First-principles data

When hexagonal scandium cobalt telluride Sc6CoTe2 (P-62m) is calculated with GGA-PBEsol, the computed Eg is 0.0 eV.
We ran PBEsol0 on tetragonal PbTiO3 (P4mm) (+1.5% uniaxial strain along [110]) and found that its computed Eg is 3.9 eV.
When fluorite-type CoSi2 (Fm-3m) (+1.2% biaxial strain in the (001) plane) is calculated with r2SCAN meta-GGA, the computed Eg is 0.0 eV.
We ran GGA-PBE on hexagonal La2MoN2O2 (P-6m2) (at 2.5 GPa) and found that its computed Eg is 0.0 eV.
We ran HSE06 hybrid DFT on a sheet of GeP (+1.5% biaxial strain in its plane) and found that its computed Eg is 2.4 eV.
We ran HSE06@PBE on cubic ordered Mg0.75Zn0.25O (Pm-3m) (+0.5% uniaxial strain along [110]) and found that its computed Eg is 4.0 eV.
We ran GGA-PBE on cubic europium oxide EuO (Fm-3m) (-0.5% uniaxial strain along [111]) and found that its computed Eg is 0.0 eV. As measured, unstrained EuO (fcc, Fm-3m) has an optical gap of 1.12 eV (4f7 to 5d t2g gap).
When ZrO2 (P42/nmc) (+3% biaxial strain in the (001) plane, other dimensions held) is calculated with GGA-PBE, the computed Eg is 3.5 eV. As measured, unstrained ZrO2 (tetragonal, P42/nmc) has a band gap of 5.8 eV.
When tetragonal lead tin oxide PbSn5O6 (P4mm) (+3% biaxial strain in the (001) plane) is calculated with PBE0@PBE, the computed Eg is 1.8 eV.
We ran B3LYP on SnSiO4 (C2221) (+2% biaxial strain in the (001) plane) and found that its computed Eg is 5.1 eV.
We ran HSE06 hybrid DFT on monoclinic ordered Sn0.5Ge0.5Te (Cm) and found that its computed Eg is 0.7 eV.
We ran HSE06@PBE on monoclinic ordered Sn0.25Ge0.75S0.25Se0.75 (Pm) and found that its computed Eg is 1.1 eV.
When trigonal scandium yttrium aluminum oxide ScYAl2O6 (P-3m1) is calculated with HSE06 hybrid DFT, the computed Eg is 5.5 eV.
When hexagonal Na6CSe (P-6m2) is calculated with AM05, the computed Eg is 0.0 eV.
We ran PBE+D3(BJ) on tetragonal barium oxide BaO (P4/nmm) (on the lattice of PbO) and found that its computed Eg is 2.4 eV. In experiments on unstrained BaO (Fm-3m), the band gap is 3.9 eV.
We ran GGA-PBE on monoclinic ordered Sc0.6In0.2Ga0.2N (Cm) (+2.4% biaxial strain in the (001) plane, other dimensions held) and found that its computed Eg is 1.0 eV.
We ran GGA-PBEsol on LiNbO3-type TiFeO3 (+0.75% biaxial strain in the (0001) plane) and found that its computed Eg is 0.0 eV.
We ran GGA-PBE on trigonal Ca2NF (P-3m1) and found that its computed Eg is 1.7 eV.
We ran PBE0 on trigonal TiSiC2 (P3m1) (+2% biaxial strain in the (0001) plane) and found that its computed Eg is 2.4 eV.
We ran GGA-PBE on orthorhombic ordered Co2Hf0.5Zr0.5Ni2 (Cmmm) and found that its computed Eg is 0.0 eV.
When trigonal potassium platinum carbide K2PtC2 (P-3m1) is calculated with GW (G0W0 from LDA), the computed Eg is 1.7 eV.
We ran GGA-PBE on Si5Ge4Sn (R3m) (+1.6% biaxial strain in the (0001) plane, other dimensions held) and found that its computed Eg is 0.0 eV.
When trigonal ordered AlAs0.5Sb0.5 (P3m1) (+4.5% uniaxial strain along [1-100], other dimensions held) is calculated with r2SCAN meta-GGA, the computed Eg is 0.3 eV.
When monoclinic SbBN2 (C2/m) (+2.4% biaxial strain in the (100) plane) is calculated with B3LYP, the computed Eg is 1.2 eV.
We ran r2SCAN meta-GGA on a sheet of GeS (on the lattice of GeSe) and found that its computed Eg is 2.0 eV.
When tetragonal ordered YSc2.5Ga0.5N4 (P4/mmm) is calculated with revPBE, the computed Eg is 0.2 eV.
When hexagonal platinum telluride PtTe (P63/mmc) is calculated with HSE06 hybrid DFT, the computed Eg is 0.0 eV. Experimentally, PtTe (orthorhombic) has a band gap of 0 eV (a metal, no gap).
We ran revPBE on Sr2ZrTiO6 (P4/mmm) and found that its computed Eg is 1.9 eV.
When vacancy-ordered double perovskite Cs2TiCl6 is calculated with PW91, the computed Eg is 2.3 eV. When Cs2TiCl6 (Fm-3m) is measured, the optical gap is 2.54 eV (film, optical absorption onset).
When fluorite-type SiO2 (Fm-3m) is calculated with GW (G0W0 from PBE), the computed Eg is 3.6 eV. As measured, SiO2 (amorphous) has a band gap of 8.9 eV (approximate).
We ran GGA-PBEsol on orthorhombic Pd-Co compound PdCo3 (Pmmm) and found that its computed Eg is 0.0 eV.
When AsGa2AlN4 (P-42m) is calculated with GGA-PBE, the computed Eg is 0.0 eV.